First-principles data

[HSEsol] AsSCl (P3m1): computed lowest direct bandgap = 2.015 eV
[HSE06] Rb₂PoI₆ (I4/m): computed lowest direct bandgap = 2.838 eV
[HISS] HfSSe (P3m1): computed lowest direct bandgap = 1.875 eV
[HSE06] RbAu3S2 (P-3m1): computed lowest direct bandgap = 3.240 eV
[v2-sregTM] C (Fd-3m), -1.5% uniaxial strain along [110], other dimensions held: computed lowest direct bandgap = 5.461 eV [expt.: unstrained C (diamond, Fd-3m): smallest direct gap = 7.3 eV (Γ25'v to Γ15c)]
[PBE0+SOC] InLiTe₂ (P3̄m1), under 2 GPa pressure: computed lowest direct bandgap = 2.162 eV [expt.: InLiTe2 (tetragonal, I-42d) at ambient pressure: band gap = 1.5 eV (direct)]
[SOGGA] Sr₂H₃Br (P3̄m1), cell parameters taken from Ba₂H₃Br: computed lowest direct bandgap = 1.685 eV
[HSE06] PdRb₂F₂I₂ (Pmm2): computed lowest direct bandgap = 2.009 eV
[HSE06] Al₄GaAs₄Sb (I4̄m2): computed lowest direct bandgap = 1.620 eV
[GW (G₀W₀@HSE06)] ZnHg₂CdTe₄ (P4̄m2): computed lowest direct bandgap = 0.909 eV
[HLE17] MgZnO2 (P-4m2), -2% biaxial strain in the (001) plane: computed lowest direct bandgap = 3.225 eV [expt.: MgZnO2 (alloy, P63mc): band gap = 4.5 eV (film)]
[DD-r²SCANH] SrAl2TiO6 (R-3), on the lattice of BaAl2TiO6: computed lowest direct bandgap = 6.734 eV
[GW (G₀W₀@r²SCAN)] PtSn₃S₇Te (R3m): computed lowest direct bandgap = 1.138 eV
[HSE06] AlBiF₆ (R3̄), under 16 GPa pressure: computed lowest direct bandgap = 6.826 eV
[evGW0@r²SCAN] tetragonal antiperovskite Li₂HOCl: computed lowest direct bandgap = 9.188 eV
[PBEsol] Cs2P2SO5 (Imm2), +1% biaxial strain in the (001) plane: computed lowest direct bandgap = 4.099 eV
[GW (G₀W₀@r²SCAN)] Ga₃In₄P₇ (R3m): computed lowest direct bandgap = 1.597 eV
[HSE06] MoWO₄ (R3m): computed lowest direct bandgap = 2.008 eV
[DD-PBE0] RbMgAsCl6 (P312): computed lowest direct bandgap = 5.880 eV
[HSE06] Zn₃CdMgS₅ (R3m), under uniaxial strain of -1% in the [11̄00] direction: computed lowest direct bandgap = 2.859 eV
[PBEsol0] Zn3S2Te (P3m1), -1% biaxial strain in the (0001) plane: computed lowest direct bandgap = 1.804 eV
[LAK] In2GaP2Sb (I-4m2): computed lowest direct bandgap = 0.771 eV
[ωB97X] Ga₂InN₃ (P3m1), (0001) in-plane biaxial strain of +2.4%, no out-of-plane cell relaxation: computed lowest direct bandgap = 6.021 eV
[r2SCAN] AuSr₂N (R3̄m): computed lowest direct bandgap = 0.775 eV